[HSE06+BSE] CH4N2Se in No. 26, lattice parameters set to CH4N2S values (remark: doubtful: a control may not isolate what it is meant to, or may not be quite as described): electron–hole binding energy of the lowest direct excitonic state = 1.038 eV, optical gap (lowest bright exciton) = 3.239 eV
[vdW-DF-cx] La4OPb2 in No. 139: computed electronic band gap = 0.0 eV
[r2SCAN] BaMnNiP2 in No. 119, sheared by +4.5% between the [001] and [100] axes: density of electronic states g(E) within roughly 0.2 eV on either side of the Fermi level = 0.408 states/eV per atom, strain-induced change in total energy = 6.032 meV per atom, shear stress component = 2.359 GPa
[r2SCAN] BLaPd3 in No. 221: cell volume per atom = 17 Å³ per atom; vs measured: volume 15.13 Å³/atom (diffraction)
[PET-OMat-S (machine-learned potential)] LiCoC2O6 in R-3: lowest zone-center optical phonon frequency (negative if imaginary) = 237.4 cm⁻¹
[PET-OMAD-S (machine-learned potential)] IrCu2Al4 in Cmmm, at 3 GPa: cell volume per atom = 14 Å³ per atom
[MACE-MPA-0 (machine-learned potential)] GeMnVW in No. 216 (remark: not the ground state; without LO-TO splitting): highest-frequency Γ mode without LO–TO splitting = 203 cm⁻¹
[PET-OMat-S (machine-learned potential)] Ga2O7Si2 in No. 12, under uniaxial strain of -3.6% in the [001] direction: cell volume per atom = 11 Å³ per atom
[r2SCAN] Cd5MgSTe5 in No. 8: ρ_calc = 6.351 g/cc, mean nearest-neighbour (NN) spacing = 2.785 Å, a = 7.492 Å, lattice constant b = 12.64 Å, unit-cell parameter c = 7.396 Å, conventional unit cell angle β = 110.2 degrees
[SevenNet-l3i5 (machine-learned potential)] AgLiN2Pb in No. 115: formation energy from the elements = 0.6 eV atom⁻¹
[PBEsol+DMFT] orthorhombic perovskite MoO3Sr in No. 74: largest persistent d-electron local moment in the paramagnet = 0.449 μB, maximum instantaneous local moment of a d shell = 1.753 μB, m*/m_band = 1.470
[MACE-MPA-0 (machine-learned potential)] Nb in Im-3m, -0.8% biaxial strain in the (110) plane: cell volume per atom = 18 Å³ per atom; vs measured: unstrained Nb (Im-3m): volume 18.56 Å³/atom (diffraction)
[PET-OMat-S (machine-learned potential)] HfMn2Ni9 in No. 139, I4/mmm atomic arrangement with 56% mixed pairs: cell volume per atom = 12 Å³ per atom
[PET-MAD-S 1.6 (machine-learned potential)] α-CTa2 in No. 164: C44 = 100.5 GPa, polycrystalline Poisson's ratio ν (Hill average) = 0.285, polycrystalline longitudinal elastic wave velocity vl = 5.245 km s⁻¹, aggregate shear-wave velocity VS = 2.874 km s⁻¹, Debye temperature from elastic constants = 397.5 K
[PET-OMat-S (machine-learned potential)] CaIrPd in No. 74: incompressibility = 126 GPa
[PBEsol] A15 GaV3: density of electronic states g(E) within roughly 0.2 eV on either side of the Fermi level = 1.841 states/eV per atom, spin polarization P close to the Fermi level = -0.86 %
[PBEsol] LiSnH in P21/m: ρ_calc = 4.337 g/cc, mean nearest-neighbour (NN) spacing = 1.900 Å, a = 4.535 Å, lattice constant b = 4.360 Å, unit-cell parameter c = 5.187 Å, conventional unit cell angle β = 109.0 degrees
[HISS] Au3Cu4Rh in No. 139: computed electronic band gap = 0.0 eV
[HSE06] Al3GaBP5 in Cm, +2% uniaxial strain along [001], other dimensions held: mean nearest-neighbour (NN) spacing = 2.225 Å, shortest center-to-vertex distance in the B coordination polyhedron = 1.997 Å, longest B bond length in the first coordination shell = 2.166 Å
[r2SCAN] Al3Ru2 in No. 139, under biaxial strain of -1% in the (001) plane: (001) out-of-plane strain = 0.801 %
[optB88-vdW] AlAsSSi in No. 156, under biaxial strain of -0.5% in the (0001) plane: directionally averaged hole effective mass (harmonic mean) = 0.551 m_e
[AM05] Al3GaN3Sb in No. 8: computed electronic band gap = 0.0 eV
[r2SCAN] C3P2Ta5 in No. 166, under uniaxial strain of +1.5% in the [0001] direction: average lateral strain = -0.514 %
[rMS-RPBEl] C7H7NO2Se4 in P21/c (remark: doubtful: it includes the strain energy of another functional's geometry): formation energy from the elements = 0.0 eV atom⁻¹
[rVV10] C6H8Al2O4 in P-1, at 1.5 GPa: cell volume per atom = 9 Å³ per atom
[HSE06] AlHf7N2 in No. 225 (remark: without LO-TO splitting): highest-frequency Γ mode without LO–TO splitting = 520 cm⁻¹
[PBEsol] Mg2O6ScTa in No. 146: εs = 19
[rev-vdW-DF2] Br6RuTi in No. 162, under biaxial strain of +0.5% in the (0001) plane: cell volume per atom = 27 Å³ per atom
[LDA] C7H10O5 in No. 4, under 3 GPa pressure (remark: doubtful): directionally averaged hole effective mass (harmonic mean) = 5.715 m_e
[HSE06] IrCo2PtAl4 in R-3m: formation energy from the elements = -1.0 eV atom⁻¹
[HSE06] As7BGa6 in No. 160: computed electronic band gap = 0.6 eV
[r2SCAN] B2Fe3U in No. 191, under biaxial strain of +1.5% in the (0001) plane: computed electronic band gap = 0.0 eV